DFT results

We ran rev-vdW-DF2 on cubic FeRhCoSi [F-43m] ([001] axis strained uniaxially by -2%) and found that its D(E) averaged from about 0.2 eV below to about 0.2 eV above EF is 1.384 states/eV per atom, its average Fermi velocity is 1.987 10⁵ m/s, its near-EF spin polarization is -68.47 %, its maximum spin magnetic moment on a single atom is 2.782 μ_B, its strain energy is -0.992 meV atom⁻¹ and its uniaxial stress (tension positive) is 0.424 GPa. We ran PBEsol on trigonal InAl2PAs2 [P3m1] and found that its single-crystal elastic constant C33 is 136.1 GPa, its single-crystal elastic constant C44 is 30.93 GPa, its Poisson's ratio (Hill) is 0.282, its theoretical Vickers hardness (Hv, empirical model) is 5.384 GPa, its aggregate compressional wave velocity VP is 5.361 km s⁻¹ and its transverse wave speed cT in a polycrystalline solid is 2.955 km s⁻¹. We ran r2SCAN on Mg3Zr2 [R-3m] and found that its cell volume per atom is 23 Å³ per atom. We ran r2SCAN on monoclinic ordered SnS0.8Te0.2 [C2/m] and found that its cell volume per atom is 26 Å³ per atom. When orthorhombic CuAl3Ga2O8 [Imm2] is calculated with MACE-MPA-0 (machine-learned potential), the shear modulus (VRH average) is 81.90 GPa, the E_Hill is 214.7 GPa, the maximum zone-centre vibrational frequency of the computational cell is 710.2 cm^-1, the E_mix (ref. CuGa5O8 and CuAl5O8, both F-43m) is 25.43 meV atom⁻¹, the Poisson's ratio (Hill) is 0.310 and the aggregate compressional wave velocity VP is 7.820 km s⁻¹. When trigonal CoNiCu [P3m1] is calculated with HSE06, the cell volume per atom is 11 Å³ per atom. When monoclinic In2AgZn [Pm] is calculated with PBEsol, the softest optical mode frequency at q = 0 (negative if unstable) is 60.18 cm^-1. We ran rVV10 on trigonal HfSeTe [P3m1] ((0001) plane strained biaxially by +3%) and found that its softest optical mode frequency at q = 0 (negative if unstable) is 74.59 cm^-1. We ran r²SCAN+SOC on CaMg6La [P-6m2] and found that its D(E) averaged from about 0.2 eV below to about 0.2 eV above EF is 0.792 states/eV per atom. When trigonal Al3As2Sb [P3m1] ((0001) plane strained biaxially by +2%) is calculated with r2SCAN, the out-of-plane strain normal to (0001) is -0.943 %. When rhombohedral Ta2MoN3 [R32] ([0001] axis strained uniaxially by +1%) is calculated with r2SCAN, the lattice constant a is 5.046 Å, the length of lattice vector c is 8.652 Å, the density ρ is 13.05 g/cm3, the average nearest-neighbor distance is 2.207 Å, the shortest N–neighbor distance in the first coordination shell is 2.204 Å and the distance from nitrogen to the furthest atom in its first coordination sphere is 2.224 Å. When rhombohedral strontium zinc oxide (SrZnO2) [R-3m] is calculated with r2SCAN, the cell volume per atom is 19 Å³ per atom. When SrZnO2 (Pnma) is measured, the volume is 13.90 Å³/atom (diffraction). When hexagonal FeGa2Al6 [P-62m] is calculated with PBEsol+DMFT, the calculated electronic band gap is 0.0 eV. When rhombohedral BeHg2ZnTe4 [R3m] ((10-10) plane strained biaxially by -1.2%) is calculated with PBEsol, the softest optical mode frequency at q = 0 (negative if unstable) is 16.29 cm^-1. We ran HSE12s on monoclinic SrSnNb2O8 [C2/m] (remark: doubtful) and found that its harmonic average of the effective mass of holes over crystal directions is 1.619 m₀. We ran PBEsol on V2GaC [R-3m] and found that its ΔEf is -0.5 eV/atom. When trigonal Sn6STe5 [P-3m1] ((10-10) plane strained biaxially by -4.5%) is calculated with r²SCAN+SOC (remark: doubtful), the strain energy is 28.57 meV atom⁻¹. We ran PET-OMat-S (machine-learned potential) on tetragonal TiNbSi [P4/nmm] (remark: doubtful: the cell is unstable against strain in DFT) and found that its incompressibility is 150 GPa. We ran optB88-vdW on triclinic NbIO4F2 [P1] (remark: doubtful: the cell and its end members may not have kept one structure) and found that its E_mix (ref. IO2F and NbO2F, both Cc) is 2.996 meV atom⁻¹. We ran r2SCAN on rhombohedral Ca2AuN [R-3m] and found that its cell volume per atom is 20 Å³ per atom. Measurements on Ca2AuN (Cmcm) find a volume of 19.89 Å³/atom (diffraction). When trigonal ordered Sn0.25Ge0.75C2 [P3m1] is calculated with PBEsol, the softest optical mode frequency at q = 0 (negative if unstable) is 66.39 cm^-1. We ran r²SCAN+SOC on rhombohedral ZnIn4N4S [R3m] ((0001) plane strained biaxially by -2%) and found that its calculated electronic band gap is 0.0 eV. We ran PBEsol on orthorhombic ordered Hf0.5Ti0.5Si [Amm2] and found that its ΔEf is -0.8 eV/atom. We ran HSE06 on trigonal TiSi4TaC6 [P3m1] ((10-10) plane strained biaxially by +1.2%) and found that its calculated electronic band gap is 0.0 eV. We ran r2SCAN on rhombohedral ordered In0.5Ga0.5As0.25P0.75 [R3m] (at p = 0.5 GPa) and found that its cell volume per atom is 24 Å³ per atom. When rhombohedral Ti2Cr3Mo [R-3m] is calculated with HSE06, the cell volume per atom is 14 Å³ per atom. We ran PBEsol on tetragonal ordered Hf0.5Ti0.5N [I41/amd] and found that its calculated electronic band gap is 0.0 eV. When half-Heusler TiPdSn [F-43m] is calculated with LDA, the ΔEf is -0.7 eV/atom. We ran Hartree-Fock on tetragonal BaAg2O2 [I41/amd] (remark: without LO-TO splitting) and found that its highest phonon wavenumber at q = 0 (without LO–TO splitting) is 497 cm^-1. When tetragonal Cs2AuCdI [P4/nmm] is calculated with rMS-RPBEl, the D(E) averaged from about 0.2 eV below to about 0.2 eV above EF is 0.269 states/eV per atom. We ran PET-OMAD-S (machine-learned potential) on Mo3IrAgAl3 [P3m1] and found that its ΔEf is 0.0 eV/atom. We ran PBEsol on Zr2AlN [C2/m] and found that its cell volume per atom is 16 Å³ per atom.